| Formula | Symmetry | System | Theory | Remark | Result | observed |
|---|---|---|---|---|---|---|
| ordered Ba₀.₅Sr₀.₅Sn₂ | P2/m, #10 | - | r2SCAN | - | volume 34.5 Å³/atom | - |
| SrZnYTaO6 | F-43m | - | SevenNet-0 (machine-learned potential) | - | volume 12.8 Å³/atom | - |
| Ru₅Pt₂Si₂Ge₂ | P3m1, #156 | P = 20 GPa | r2SCAN | - | lattice constant a 4.036 Å; lattice constant c 10.59 Å; density 12.20 g/cm³; mean distance to the nearest neighbour 2.446 Å; shortest distance from Pt to its first shell of neighbours 2.508 Å; longest distance from Pt to its first shell of neighbours 2.938 Å | - |
| PtZrSnSe₆ | P312, #149 | - | TM | doubtful: it includes the strain energy of another functional's geometry | formation energy -0.66 eV/atom | - |
| PuIr₃B₂ | P6/mmm, #191 | - | MACE-MPA-0 (machine-learned potential) | - | bulk modulus 277 GPa | - |
| C₆H₁₀Br₂HgN₂S₄ | P1̄, #2 | P = 3 GPa | r2SCAN+D3(BJ) | - | electron effective mass 2.08 m_e | - |
| Ba₂PdIn₇ | P4̄m2, #115 | - | r2SCAN | - | density 6.852 g/cm³; mean distance to the nearest neighbour 3.050 Å; lattice constant a 4.913 Å; lattice constant c 11.89 Å; mean distance from the Pd site to its 4 nearest neighbours 2.826 Å | - |
| LuTiZr₆ | P6̄m2, #187 | - | PBEsol+DMFT | - | largest lasting moment of a d shell in the paramagnet 0.168 μB; largest instantaneous moment of a d shell 1.645 μB; mass enhancement of the quasiparticles 1.048 | - |
| carbon diselenide (CSe₂) | P4₂/mnm, #136 | relaxed from P41212 | HSE06+D3 | - | density 2.655 g/cm³; mean distance to the nearest neighbour 1.688 Å; lattice constant a 6.870 Å; lattice constant c 4.504 Å; shortest distance from C to another atom 1.688 Å | - |
| HfPt₆Ge₆ | P6/mmm, #191 | - | PBEsol | - | lowest optical phonon at the zone centre (negative if imaginary) -91.82 cm⁻¹ | - |
| Ti₄NiGaN₂ | P6̄m2, #187 | -0.5% strain applied along the [11̄00] axis | mTASK | - | calculated band gap 0.00 eV | - |
| FePdNi | Imm2, #44 | - | LDA | - | magnetic moment 1.23 μB/atom | - |
| ordered Cu₂PbSe₀.₅S₀.₅Te₂ | Cm, #8 | - | HSE06 | - | density of states within about 0.4 eV of the Fermi level 0.227 states/eV per atom | - |
| Y₃GaO₆ | Cmc2₁, #36 | +2.4% strain applied along the [100] axis | DD-r2SCANH | - | calculated smallest direct gap 6.396 eV | unstrained Y3GaO6 (Cmc21): band gap 5.49 eV (powder, UV-visible absorption) |
| In8Bi2AsP3 | Pm | - | LDA | - | volume 23.9 Å³/atom | - |
| Li₂AgCl | Cmcm, #63 | - | GAM | - | volume 19.7 Å³/atom | - |